First-principles data

We ran LDA on orthorhombic Ni5In in Cmmm and found that its total magnetic moment per atom is 0.17 μB/atom.

When orthorhombic ZrNi5 in Cmmm (uniaxially strained by +0.8% along [010]) is calculated with HISS, the calculated Eg is 0.00 eV. Experimentally, unstrained ZrNi5 (AuBe5 type, F-43m) has a band gap of 0 eV (a metal, no gap).

We ran TPSS on LiHfPdGa in F-43m and found that its ΔHf is -0.58 eV/atom.

We ran PBEsol on KAuI2 in C2/m and found that its largest normal-mode wavenumber at the simulation cell's Brillouin-zone center is 208.8 cm-1.

We ran MACE-MPA-0 (machine-learned potential) on hexagonal WV4C5 in P-6m2 and found that its mean atomic volume is 9.6 Å³ per atom.

We ran PBEsol on Lu2In2S in R-3m (on the lattice of Sc2In2S) and found that its lowest q = 0 optical phonon frequency ν_opt (minus sign if imaginary) is 47.72 cm-1.

We ran HSE06 on YZrPb in P4/nmm and found that its electronic DOS in a window of about ±0.2 eV centered on the Fermi energy is 0.490 states/eV per atom.

We ran PET-MAD-S 1.6 (machine-learned potential) on Ca2CN2F2 in P-3m1 and found that its ΔHf is -2.43 eV/atom.

We ran LDA on tetragonal CsZn4P2As in P4/mmm and found that its compression modulus is 47 GPa.

When rhombohedral Zn2Ga2O5 in R3m ((10-10) plane strained biaxially by +1.5%) is calculated with HSE06, the lowest q = 0 optical phonon frequency ν_opt (minus sign if imaginary) is 65.57 cm-1.

We ran PBEsol on Nb4AsP3 in C2 and found that its electronic DOS in a window of about ±0.2 eV centered on the Fermi energy is 0.117 states/eV per atom, its G_Hill is 112.6 GPa, its aggregate Young's modulus Y (VRH) is 283.6 GPa, its Poisson's ratio νH in the Hill approximation is 0.260, its polycrystalline longitudinal sound velocity is 7.027 km/s and its vt (polycrystal) is 4.004 km/s.

When monoclinic SiO2 in C2 ((010) plane strained biaxially by -1.6%) is calculated with SevenNet-0+D3(BJ) (machine-learned potential), the mean atomic volume is 14.6 Å³ per atom. Experimentally, unstrained SiO2 (P3121) has a volume of 12.56 Å³/atom (diffraction).

When orthorhombic Ga3Al2AsSb4 in Imm2 (uniaxially strained by +0.75% along [010]) is calculated with r2SCAN, the strain-induced change in total energy is 0.441 meV/atom and the σ_uniaxial (tensile > 0) is 0.675 GPa.

We ran HSE06 on monoclinic NiWO4 in P2/c ((010) plane strained biaxially by +1.5%) (remark: not the ground state; without LO-TO splitting) and found that its highest Γ-point phonon frequency is 903 cm-1. In the lab, unstrained NiWO4 (monoclinic wolframite, P2/c) shows a highest zone-centre phonon of 892 cm⁻¹ (single crystal, 300 K, polarized Raman scattering).

We ran MACE-MPA-0 (machine-learned potential) on PtNi3O6 in R3 (+3% biaxial strain in the (0001) plane) and found that its lowest q = 0 optical phonon frequency ν_opt (minus sign if imaginary) is 150.3 cm-1.

We ran SevenNet-l3i5+D3(BJ) (machine-learned potential) on tetragonal LiBiOSe in P4/nmm ((001) plane strained biaxially by -1.5%) and found that its mean atomic volume is 17.2 Å³ per atom.